First-principles data

Crystal; Space group; Functional; Formation energy [eV per atom]; observed
orthorhombic PrRe₂SiC; Cmcm; r²SCAN; -0.49; -
tetragonal Li₂GaAlSi₂ (lithium gallium aluminum silicide); P4̄m2; r²SCAN; -0.24; -
orthorhombic PbZnO₂ (lead zinc oxide); Ima2; HSE06; -1.23; -
α-ThSi2-type calcium disilicide; -; r²SCAN; -0.41; CaSi2 (R-3m): formation enthalpy = -113 kJ/mol (give or take 0.017, at 298 K, from vapour pressures by Knudsen effusion)
LaGaO3; Pm-3m; r²SCAN; -2.93; -
monoclinic As₂S₃ (diarsenic trisulfide); C2/c; r2SCAN+rVV10; -0.16; As2S3 (α, orpiment, P21/c): formation enthalpy = -85.8 kJ/mol, or -0.178 eV/atom (298.15 K)
BaSrMg2Zn2P4; P21/m; r2SCAN+rVV10; -0.95; -
monoclinic Cu₂HgSiTe₂Se₂; C2; r2SCAN+rVV10; -0.22; -
antipovite (Cu₅O₂(PO₄)₂); -; r2SCAN+U; -1.54; -
KTaO3; Pm-3m; HSE06; -2.74; formation enthalpy = -1408 kJ/mol (perovskite, powder, calorimetry)
tetragonal Sc₃ZnH₄ (scandium zinc hydride); P4/mmm; r²SCAN; -0.67; -
trigonal MgS₂O₆Cl₂; P3̄; optB86b-vdW; -1.53; -